Li3BaAg in P21/m, compare: mixture / PBEsol against the same mixture relaxed again / formation energy with respect to competing phases (PBEsol) 26 meV atom⁻¹
WRu7 in P-6m2, (10-12) slab / r2SCAN meta-GGA / E_surf 3.22 J/m²
ZnSnAs2 in R3m / r2SCAN+rVV10 / calculated E_gap 0.00 eV [observed: ZnSnAs2 (I-42d): band gap = 0.7 eV]
Mo2TeSe3 in P3m1, (11-20) surface / r2SCAN+D4 / E_surf 1.62 J/m²
Nb2PdSn in Immm, (112) slab / the study of adsorption in BEEF-vdW (on RPBE's structures) / BEEF-vdW ensemble uncertainty in the C adsorption energy 0.33 eV / Bayesian error estimate for the CH3 adsorption energy (BEEF-vdW) 0.12 eV / Bayesian error estimate (BEEF-vdW) for the difference in carbon and CH3 adsorption energies 0.37 eV
Lu2WO6 in P2/c, (013) slab / r2SCAN meta-GGA / adsorption energy E_ads of NH3 on a surface metal or metalloid cation -1.36 eV
CaCu5-type YFe5 in P6/mmm, (10-10) surface / r2SCAN meta-GGA / r²SCAN ΔE_ads(O) -2.759 eV
Ca2VN3 in C2/c / r2SCAN meta-GGA / average sound velocity vm 4.43 km s⁻¹ / maximum sound velocity over all directions 7.90 km s⁻¹ / slowest speed of sound in any crystal direction 3.10 km s⁻¹ / Zac (polycrystalline) 24.6 MRayl / Cahill minimum thermal conductivity κ_min at 300 K 1.19 W m-1 K-1
Rb2Au3Ga2 in P21/c, (100) surface / the study of adsorption in HSE06 (starting from r2SCAN's structures) / HSE06 adsorption energy of H -0.185 eV / energy of adsorption of CO from the Heyd–Scuseria–Ernzerhof (HSE06) functional -0.31 eV / HSE06-calculated ΔE_H* − ΔE_CO* 0.12 eV
Cu2ZnIn2S5 in I-42d, (112) slab / r2SCAN+rVV10 (remark: may be polar) / E_surf 0.74 J/m²
1T'-MoTe2 / r2SCAN+D4 / bulk modulus K 37 GPa [observed: bulk modulus = 24 GPa (1T' monoclinic, high-pressure XRD equation of state)]
4H-SiC in P63mc, interstitial Zn / the study of a defect in DD-RSH-CAM (with r2SCAN's lattice and size correction) / EC − ED (DD-RSH-CAM) 0.26 eV / deepest defect level from the nearest band edge (DD-RSH-CAM) 0.62 eV